DFT results

Within DFT-PBEsol, SiSn (No. 8) (-2% biaxial strain in the (010) plane) is found to have a lattice parameter a of 13.83 Å, a length of lattice vector b of 4.270 Å, a lattice parameter c of 7.173 Å, a density ρ of 4.673 g cm⁻³, an average nearest-neighbor distance ⟨dNN⟩ of 2.488 Å and a shortest Si–neighbor distance in the first coordination shell of 2.376 Å.

AsGa₂Sb (No. 160) (on the lattice of In2AsSb) was studied in PET-MAD-S 1.6 (machine-learned potential), where its elastic modulus C44 equals 25.10 GPa, its Poisson's ratio (Voigt–Reuss–Hill average) equals 0.096, its vL (polycrystal) equals 3.649 km s⁻¹, its isotropic aggregate VS equals 2.440 km s⁻¹ and its Debye temperature from elastic constants equals 251.2 K.

CrI₂ (chromium(II) iodide) (No. 4) (+4.5% biaxial strain in the (010) plane, other dimensions held) was studied in DFT-HSE06, where its maximum site-projected spin moment equals 3.834 μ_B. As measured, unstrained CrI2 (Cmc21) has an ordered moment of 2.95 μB (for Cr, 8 K, time-of-flight neutron powder diffraction).

WMo3O8 (R-3) was studied in LAK (remark: doubtful: it includes the strain energy of another functional's geometry), where its E_form equals -2.07 eV atom⁻¹.

Within RPBE, HgPbSe2 (P3m1) is found to have a cell volume per atom of 37.3 Å^3/atom.

Within DFT (LDA), a nanosheet of C (carbon) (+1.2% biaxial strain in its plane) is found to have a lowest ω_opt(Γ) (< 0 if imaginary) of 838.7 cm⁻¹.

intermetallic SrZrFe₄ (No. 216) was studied in DFT-PBE, where its magnetization M equals 1.24 μB per atom.

Within vdW-DF2, NbTiSi4 (F222) (at 2.5 GPa) is found to have a cell volume per atom of 15.2 Å^3/atom.